Calculated properties

SevenNet-l3i5 (machine-learned potential) gives the Ta-Ni compound Ta3Ni in Pm-3n (remark: without LO-TO splitting) a highest phonon wavenumber at q = 0 (without LO–TO splitting) of 213 cm-1.
WC predicts that Co in Pm-3n has a net magnetization of 1.67 Bohr magnetons per atom. As measured, Co (hexagonal, P63/mmc) has a saturation moment per atom of 1.715 μB (near 0 K).
PET-OMAD-S (machine-learned potential) gives Al5N2P3 in R3m (uniaxial strain ε = -0.8% along [11-20]) an elastic strain energy of 0.356 meV atom⁻¹ and a uniaxial tensile stress (negative in compression) of -0.882 GPa.
PBEsol predicts that Sc2SeP in R-3m has a volume of 18.9 Å3/atom.
r2SCAN predicts that the Ti-Nb-Cu-Al compound TiNb3Cu2Al6 in R3m has a ρ of 5.655 g/cc, an average nearest-neighbor distance of 2.614 angstrom, an a-axis length of 5.126 angstrom, a c-axis lattice parameter of 23.83 angstrom, a Nb–neighbour distance averaged over the 16 closest atoms of 2.988 angstrom and a Ti–neighbour distance averaged over the 16 closest atoms of 2.988 angstrom.
r2SCAN predicts that the silver zinc indium selenide AgZn2InSe4 in I-42m (biaxially strained by -1.5% in the (001) plane) has a lowest zone-center optical phonon frequency (negative if imaginary) of 43.87 cm-1.
PBEsol gives EuLiSF in P4/nmm a net magnetization of 1.75 Bohr magnetons per atom.
LDA gives the scandium gallium aluminum nitride ScGaAlN3 in P-3m1 a hole effective mass mh* harmonically averaged over directions of 0.628 m_e.
r2SCAN gives the Ag-Zn-Sn compound AgZnSn in P63mc a DOS near EF (about ±0.2 eV) of 0.482 states/eV per atom, a direction-averaged Drude plasma frequency of 5.736 eV, an ωp (basal plane) of 6.255 eV, a bare c-axis plasma frequency ωp,c of 4.524 eV, a ρ0λ averaged over transport directions of 12.45 10⁻¹⁶ Ω m² and a basal-plane ρλ of 11.36 10⁻¹⁶ Ω m².
PBEsol gives Ru5Co in P4/mmm (remark: doubtful) a net magnetization of 0.00 Bohr magnetons per atom.
r2SCAN+D3(BJ)-ATM predicts that LaAgOSe in P4/nmm (uniaxial strain ε = -2% along [001]) (remark: without LO-TO splitting) has a highest phonon wavenumber at q = 0 (without LO–TO splitting) of 436 cm-1.
rev-vdW-DF2 predicts that LiSi in P3m1 has a formation energy of -0.09 eV per atom. Experiment gives LiSi (I41/a) a formation enthalpy of -0.1897 eV/atom (powder, 298 K).
PBEsol predicts that the Mo-W-Rh compound MoW2Rh5 in Amm2 has a formation energy of -0.24 eV per atom.
r2SCAN gives the copper indium aluminum sulfide Cu2InAlS4 in I-42m (uniaxial strain ε = -3% along [001]) a volume of 19.5 Å3/atom.
r2SCAN predicts that perovskite CaSnO3 has an a-axis length of 5.684 angstrom, a lattice parameter b of 7.894 angstrom, a c-axis lattice parameter of 5.513 angstrom, a ρ of 5.552 g/cc and an average nearest-neighbor distance of 2.116 angstrom. Experiment gives CaSnO3 (Pnma) a = 3.93 Å (perovskite, cubic perovskite cell, on the paper's own axes) and a density of 5.572 g/cm³ (perovskite type, X-ray cell volume).
rVV10 predicts that the magnesium molybdenum oxide MgMoO4 in I41/amd has a volume of 12.8 Å3/atom. When MgMoO4 (C2/m) is measured, the volume is 13.23 Å³/atom (293 K, diffraction).